Nb2W2CN2 (C2, no. 5), Imm2 order by PET-MAD-S 1.6 (machine-learned potential) → volume 11.6 Å^3/atom
PbWO3 (Cmmm, no. 65) by r2SCAN-L → volume 13.0 Å^3/atom
Ni2GaS3 (Cc) by r²SCAN → volume 16.9 Å^3/atom
ordered Ge0.5Si0.5C (R3m, no. 160) by rev-vdW-DF2 → volume 11.7 Å^3/atom
Rh2ZnCoBi8 (I4/mmm, no. 139) by GGA-PBEsol → volume 24.7 Å^3/atom
C18H12N6NiS4 (P-1, no. 2), at 2 GPa by rVV10 → volume 11.3 Å^3/atom; vs experiment: C18H12N6NiS4 (P-1) at ambient pressure: volume 12.44 Å³/atom (100 K, diffraction)
Ni3Sb (P63/mmc, no. 194) by r²SCAN → volume 12.6 Å^3/atom; vs experiment: Ni3Sb (Pmmn): volume 13.02 Å³/atom (diffraction)
Ga3Al3As2Sb4 (P3m1, no. 156) by GGA-PBEsol → volume 27.0 Å^3/atom
LaAuAg (I4mm) by GGA-PBEsol → volume 22.9 Å^3/atom
LaAlWO6 (P312, no. 149) by r²SCAN → volume 12.8 Å^3/atom
ZrPd8 (I4/mmm, no. 139), at 2 GPa by r²SCAN → volume 15.3 Å^3/atom
VPtSe3Te (Cm, no. 8), +1% biaxial strain in the (100) plane by r2SCAN+D3(BJ) → volume 22.3 Å^3/atom